Simulation summary

## wurtzite gallium mononitride (P6$_{3}$mc), (11-20) plane strained biaxially by -0.8%
DFT-PBEsol results
a-axis lattice constant: 3.168 angstrom
cell length c: 5.144 angstrom
theoretical density: 6.179 g/cm³
mean nearest-neighbour distance: 1.938 angstrom
shortest N nearest-neighbour distance: 1.938 angstrom
distance from nitrogen to the furthest atom in its first coordination sphere: 1.943 angstrom
measured: unstrained GaN (P63mc): a = 3.189, c = 5.185 Å (300 K), density = 6.095 g/cm³

## AlNbC2 (P3m1)
DFT-PBEsol results
a-axis lattice constant: 3.551 angstrom
cell length c: 4.487 angstrom
theoretical density: 4.878 g/cm³
mean nearest-neighbour distance: 2.056 angstrom

## SnGeO4 (Cmmm)
DFT-PBEsol results
a-axis lattice constant: 6.451 angstrom
unit cell dimension b: 6.562 angstrom
cell length c: 3.060 angstrom
theoretical density: 6.547 g/cm³
mean nearest-neighbour distance: 1.929 angstrom

## ruthenia (RuO$_{2}$) (P4$_{2}$/mnm)
DFT-PBEsol results
a-axis lattice constant: 4.466 angstrom
cell length c: 3.092 angstrom
theoretical density: 7.166 g/cm³
mean nearest-neighbour distance: 1.933 angstrom
shortest Ru nearest-neighbour distance: 1.933 angstrom
distance from ruthenium to the furthest atom in its first coordination sphere: 1.972 angstrom
measured: a = 4.49, c = 3.11 Å (tetragonal), density = 6970 kg/m³ (tetragonal, 298 K)

## D022 TiAl3 (I4/mmm), +1% uniaxial strain along [110]
DFT-PBEsol results
a-axis lattice constant: 3.836 angstrom
cell length c: 8.529 angstrom
theoretical density: 3.409 g/cm³
mean nearest-neighbour distance: 2.699 angstrom
shortest Al nearest-neighbour distance: 2.699 angstrom
distance from aluminum to the furthest atom in its first coordination sphere: 2.868 angstrom
measured: unstrained TiAl3 (D0_22, I4/mmm): a = 3.84, c = 8.58 Å; unstrained TiAl3 (I4/mmm): density = 3.3 g/cm³

## CaC2-type lanthanum carbide, uniaxial strain ∥ [110]: -1%
DFT-PBEsol results
a-axis lattice constant: 3.878 angstrom
cell length c: 6.532 angstrom
theoretical density: 5.509 g/cm³
mean nearest-neighbour distance: 1.736 angstrom
shortest La nearest-neighbour distance: 2.619 angstrom
distance from lanthanum to the furthest atom in its first coordination sphere: 2.835 angstrom
measured: unstrained LaC2 (body-centred tetragonal, I4/mmm): a = 3.94, c = 6.572 Å; unstrained LaC2 (tetragonal, I4/mmm): density = 5.29 g/cm³ (298 K)

## hexagonal tantalum diboride, P = 2 GPa
DFT-PBEsol results
a-axis lattice constant: 3.080 angstrom
cell length c: 3.278 angstrom
theoretical density: 12.50 g/cm³
mean nearest-neighbour distance: 1.991 angstrom
shortest Ta nearest-neighbour distance: 2.418 angstrom
distance from tantalum to the furthest atom in its first coordination sphere: 2.418 angstrom
measured: TaB2 (AlB2 type, P6/mmm) at ambient pressure: a = 3.078, c = 3.265 Å; TaB2 (P6/mmm) at ambient pressure: density = 12.6 g/cm³ (298 K)

## zincblende boron monophosphide
DFT-PBEsol results
a-axis lattice constant: 4.523 angstrom
theoretical density: 3.000 g/cm³
mean nearest-neighbour distance: 1.958 angstrom
shortest P nearest-neighbour distance: 1.958 angstrom
distance from phosphorus to the furthest atom in its first coordination sphere: 1.958 angstrom
measured: a = 4.538 Å (sphalerite, 298 K, low-temperature form), density = 2.89 g/cm³

## FeSbV (F-43m)
DFT-PBEsol results
a-axis lattice constant: 5.722 angstrom
theoretical density: 8.102 g/cm³
mean nearest-neighbour distance: 2.478 angstrom
average distance from V to its 4 nearest neighbors: 2.478 angstrom
measured: a = 5.82 Å (powder)

## C (R-3m), at 4 GPa
rev-vdW-DF2 results
a-axis lattice constant: 2.457 angstrom
cell length c: 19.11 angstrom
theoretical density: 2.397 g/cm³
mean nearest-neighbour distance: 1.418 angstrom
shortest C nearest-neighbour distance: 1.418 angstrom
distance from carbon to the furthest atom in its first coordination sphere: 1.418 angstrom
measured: C (lonsdaleite (hexagonal diamond), P63/mmc) at ambient pressure: density = 3.51 g/cm³ (calculated density)

## Al (Fm-3m)
DFT-PBEsol results
a-axis lattice constant: 4.015 angstrom
theoretical density: 2.768 g/cm³
mean nearest-neighbour distance: 2.839 angstrom
measured: a = 4.05 Å (pure aluminum), density = 2707 kg/m³ (293 K)

## AlBN$_{2}$ (R3m)
DFT-PBEsol results
a-axis lattice constant: 2.847 angstrom
cell length c: 14.01 angstrom
theoretical density: 3.333 g/cm³
mean nearest-neighbour distance: 1.642 angstrom
shortest Al nearest-neighbour distance: 1.805 angstrom
distance from aluminum to the furthest atom in its first coordination sphere: 1.881 angstrom